Simulation summary

## TiAgF₆ (Fm3̄m)
PET-MAD-S 1.6 (machine-learned potential) results
cell volume per atom: 16.8 Å3/atom
experiment: TiAgF6 (P-1): volume = 14.10 Å³/atom (diffraction)

## MgZnO2 (P3m1), -1.5% uniaxial strain along [11-20]
rigid-ion Morse (force field) results
cell volume per atom: 11.8 Å3/atom

## BaMoW₂Se₃ (P2₁/m)
r²SCAN results
cell volume per atom: 22.8 Å3/atom

## MnAu5 (Pmmn), -1.2% biaxial strain in the (100) plane
SevenNet-0 (machine-learned potential) results
cell volume per atom: 17.4 Å3/atom

## Co2Pd2GeSi (P4mm)
r²SCAN results
remark: doubtful
cell volume per atom: 14.0 Å3/atom

## zincblende SiC
WC results
cell volume per atom: 10.5 Å3/atom
experiment: volume = 10.35 Å³/atom (diffraction)

## GdO₂ (C2/m)
r²SCAN results
cell volume per atom: 13.5 Å3/atom

## V3Ni4 (I4/mmm)
GGA-PBEsol results
cell volume per atom: 11.4 Å3/atom

## LaSO (Cmce)
HSE results
cell volume per atom: 19.4 Å3/atom
experiment: volume = 19.43 Å³/atom (diffraction)

## MnWN₂ (P6₃/mmc)
LDA results
cell volume per atom: 8.9 Å3/atom

## Y₈Te₃ (R3̄m)
r²SCAN results
cell volume per atom: 32.5 Å3/atom

## LiLuNiPb (F4̄3m), biaxially strained by +1.5% in the (001) plane
MACE-MPA-0+D3(BJ) (machine-learned potential) results
cell volume per atom: 16.9 Å3/atom

## Ca₂PdIrIn (Pmmn), Pmmn-ordered, unlike-pair fraction 0%
r²SCAN results
cell volume per atom: 22.6 Å3/atom

## Zr₆CuP₂ (P6̄2m)
TM results
cell volume per atom: 18.6 Å3/atom

## Pb₃Hg₂S₃Te₂ (I4̄m2)
r²SCAN results
cell volume per atom: 35.8 Å3/atom

## Ti2Ge (I4/mcm)
r²SCAN results
cell volume per atom: 16.1 Å3/atom

## MoAl₄ (I4/m)
HSE results
cell volume per atom: 15.1 Å3/atom

## Ca2SnO4 (Pbam), -1.5% biaxial strain in the (001) plane
r²SCAN results
cell volume per atom: 12.9 Å3/atom
experiment: unstrained Ca2SnO4 (Pbam): volume = 13.02 Å³/atom (diffraction)

## Mo₆Al₇ (R3̄m), +2% uniaxial strain parallel to [0001]
EAM (force field) results
remark: doubtful: it relaxed to a cell whose proportions differ from the given one's by over 8%
cell volume per atom: 16.4 Å3/atom

## Li₂PbNb₂O₇ (I4/mmm)
SevenNet-0 (machine-learned potential) results
cell volume per atom: 12.4 Å3/atom

## ZrTaPt₈ (Cmmm)
PET-OMAD-S (machine-learned potential) results
cell volume per atom: 15.7 Å3/atom

## Mn2CoInN (P4/mmm), -1% biaxial strain in the (001) plane
PET-OMat-S (machine-learned potential) results
cell volume per atom: 11.5 Å3/atom

## C16H11BrO (P21/c), at 0.5 GPa
HSE06+D3 results
cell volume per atom: 10.1 Å3/atom
experiment: C16H11BrO (P21/c) at ambient pressure: volume = 10.64 Å³/atom (153 K, diffraction)

## Ga₂Al₅P₇ (R3m)
PET-OMAD-S (machine-learned potential) results
cell volume per atom: 20.4 Å3/atom